Simulation summary

- Pb3C (Cmme): DFT (PBEsol) density of states N(E) averaged over approximately EF ± 0.2 eV 0.421 states/eV per atom
- lead(II) zirconate (P4mm): PET-OMAD-S (machine-learned potential) V/N 14.4 Å³/atom [observed: PbZrO3 (Pbam): volume 14.25 Å³/atom (300 K, diffraction)]
- carborundum (P6₃/mmc): revTPSS (remark: doubtful: it includes the strain energy of another functional's geometry) E_form 0.19 eV per atom [observed: SiC (phase not stated): formation enthalpy -65 kJ/mol, or -0.337 eV/atom (298 K)]
- La₄O₁₀PbSn (P2/m), +4.5% [010] uniaxial strain: DFT (r2SCAN) V/N 14.1 Å³/atom
- SbTeU (I4/mmm): DFT (r2SCAN) density of states N(E) averaged over approximately EF ± 0.2 eV 0.777 states/eV per atom, spin polarization near the Fermi level 84.49 %, maximum atom-resolved spin moment 2.685 Bohr magnetons [observed: SbTeU (tetragonal P4/nmm): ordered moment 1.93 μB (single crystal, for U, magnetization)]
- B₂Co₃V (P6/mmm): HSE12s (remark: doubtful: it relaxed to a cell whose proportions differ from the given one's by over 8%) density of states N(E) averaged over approximately EF ± 0.2 eV 0.464 states/eV per atom
- BaO₆PbSn₂ (R32): DFT (PBEsol) E_form -1.91 eV per atom
- As₂Ga₃In₂Sb₃ (R3m): PET-OMAD-S+D3(BJ) (machine-learned potential) V/N 27.5 Å³/atom
- AgCoTa (Cmcm): DFT (r2SCAN) V/N 15.3 Å³/atom
- AlYZn (P6₃/mmc): DFT (r2SCAN) E_form -0.53 eV per atom
- InAl5As3Bi3 (P3m1): DFT (PBEsol) VRH shear modulus G 26.07 GPa, Young's modulus (Voigt–Reuss–Hill average) 67.01 GPa, elastic stiffness coefficient c11 90.17 GPa, elastic stiffness coefficient c12 36.21 GPa, elastic stiffness coefficient c13 28.41 GPa, elastic stiffness coefficient c33 102.0 GPa
- AsCuSSi (R3m): TASK theoretical min. direct gap 1.145 eV
- F₂HgMn (C2/m), +3% biaxial strain parallel to (001): hybrid DFT (HSE06) magnetization M 0.00 μ_B/atom
- CaZrN2 (P4/nmm): r²SCANh theoretical min. direct gap 2.608 eV, optical transition energy (median) 6.778 eV
- C₃TaTiV (Imm2): DFT (r2SCAN) E_form -0.80 eV per atom
- NaBrF2 (R-3m): DFT (PBEsol) ρ_calc 3.216 g/cc, average nearest-neighbor distance ⟨dNN⟩ 2.088 Å, cell parameter a 3.767 Å, unit-cell parameter c 17.75 Å, mean bond length between the Na site and its 6 nearest neighbours 2.381 Å
- Cd₆Mg₂Sr (Immm): DFT (r2SCAN) (remark: doubtful) density of states N(E) averaged over approximately EF ± 0.2 eV 0.305 states/eV per atom
- AgAlZr (P-62m): DFT (LDA) V/N 17.8 Å³/atom
- CsScSe₂ (C2/c): DFT (r2SCAN) mean bond length between the Sc site and its 4 nearest neighbours 2.568 Å
- Pt₃Ti₂W (P3m1), at a pressure of 12 GPa: DFT (PBEsol) cell parameter a 2.748 Å, unit-cell parameter c 13.36 Å, ρ_calc 16.43 g/cc, average nearest-neighbor distance ⟨dNN⟩ 2.668 Å, minimum distance from Ti to its nearest neighbors 2.635 Å, d_max from Ti to its first coordination shell 2.821 Å
- ErO₂Pt (R-3m), cell parameters taken from ErNiO₂: TM theoretical VBM–CBM gap 0.00 eV
- Fe₆Ni₇V (P4/mmm): BEEF-vdW theoretical VBM–CBM gap 0.00 eV
- Ir4Ag3 (I4/mmm): SevenNet-l3i5 (machine-learned potential) VRH shear modulus G 56.25 GPa, Young's modulus (Voigt–Reuss–Hill average) 152.8 GPa, elastic stiffness coefficient c11 331.2 GPa, elastic stiffness coefficient c12 92.73 GPa, elastic stiffness coefficient c13 138.7 GPa, elastic stiffness coefficient c33 223.3 GPa
- As₄Cu₂Mg₂Sr₃ (P-3m1): r²SCAN+rVV10 V/N 23.2 Å³/atom